Calculated properties

Calculations on Ir5Co7 in P3m1 with r2SCAN (remark: not the ground state) yield a DOS within ~0.4 eV of EF of 0.827 states/eV per atom, a spin polarization around the Fermi energy of -30.10 % and a max. atomic spin moment ms of 2.136 Bohr magnetons.
With r2SCAN, we obtain for WPt4Ir3 in I4/mmm a ΔEf of -0.04 eV atom⁻¹.
With PBEsol, we obtain for CeGa in Cmcm (+1% biaxial strain in the (001) plane) (remark: doubtful) a DOS within ~0.2 eV of EF of 4.016 states/eV per atom.
With HSE06+D3(BJ), we obtain for C3Te2 in Cmce (at 2 GPa) a computed energy band gap of 0.00 eV.
As measured, CuTe (Pmmn) has a volume of 21.37 Å³/atom (diffraction). With rVV10, we obtain for CuTe in P4/nmm a cell volume per atom of 23.7 Å³/atom.
With HSE06, we obtain for C4H7BrINTe2 in Cc (6 GPa) a computed energy band gap of 2.10 eV.
With PET-OMat-S (machine-learned potential), we obtain for Mn6S3SeTe2 in Cm a lowest zone-center optical phonon frequency (negative if imaginary) of 30.65 cm-1.
Calculations on U2Mn3Si in P6_3/mmc with PBEsol (remark: doubtful) yield a net magnetic moment μ of 0.38 Bohr magnetons per atom.
Calculations on Pd8Sn3 in C2/m with r2SCAN yield a lattice constant a of 8.612 Å, a b of 4.042 Å, a unit-cell edge length c of 10.77 Å, a ρ_calc of 11.22 g cm⁻³, an average nearest-neighbour interatomic distance of 2.746 Å and a conventional-cell β of 107.5 degrees.
Calculations on TaMoC2 in P-6m2 with HSEsol yield an incompressibility of 363 GPa.
Calculations on In2GaTe2S in P4mm (at 3 GPa) with rev-vdW-DF2 yield a R at 589 nm of 40.65 %, a refractive index n (λ = 589 nm) of 3.301, an Im(ñ) at 589 nm of 1.936, a refractive index n (λ = 193 nm) of 0.897 and an Im(ñ) at 193 nm of 2.127.
With PBEsol, we obtain for FeCo2Ni5 in Cmmm a net magnetic moment μ of 1.13 Bohr magnetons per atom.
Calculations on Sc3FeIn in Pm-3m with PBEsol yield a ΔEf of -0.10 eV atom⁻¹.
Calculations on BaAl2PbO6 in R-3 with DD-r²SCANH yield a computed lowest direct bandgap of 5.869 eV.
With PBEsol, we obtain for CuCo2CrO4 in C2/m (under biaxial strain of +2.4% in the (001) plane) a d_max from Cu to its first coordination shell of 1.910 Å and an out-of-plane strain normal to (001) of -2.394 %.
With HSE06, we obtain for LiTaS3 in R3c a ΔEf of -1.04 eV atom⁻¹.
Calculations on Fe4CoIn2 in R-3m with r2SCAN yield a DOS within ~0.2 eV of EF of 0.582 states/eV per atom, a spin polarization around the Fermi energy of -40.88 % and a max. atomic spin moment ms of 2.722 Bohr magnetons.
Calculations on Nb2TaV2Al in C2/m with r2SCAN yield a cell volume per atom of 16.2 Å³/atom.
Calculations on Hf4Rh4Sb3As in P-43m with SevenNet-l3i5 (machine-learned potential) yield an incompressibility of 144 GPa.
With PBEsol, we obtain for FeRhPd2 in P4/mmm (lattice fixed to that of FeRhNi2) a net magnetic moment μ of 0.97 Bohr magnetons per atom.
Calculations on InGa4P3Bi2 in R3m with MACE-MPA-0 (machine-learned potential) yield a cell volume per atom of 26.5 Å³/atom.
Calculations on BiTiF6 in R-3 with r2SCAN (remark: doubtful) yield a lattice constant a of 5.343 Å and a unit-cell edge length c of 15.02 Å.
Measurements on unstrained V2O5 (Pmmn) find a smallest direct gap of 2.3 eV (powder, diffuse reflectance). With evGW0@r²SCAN, we obtain for V2O5 in C2/c (on the lattice of Ta2O5) a computed lowest direct bandgap of 3.250 eV.
With rigid-ion Morse (force field), we obtain for inverse spinel Mg2TiO4 in Imma (under biaxial strain of -1.5% in the (010) plane) a cell volume per atom of 10.8 Å³/atom.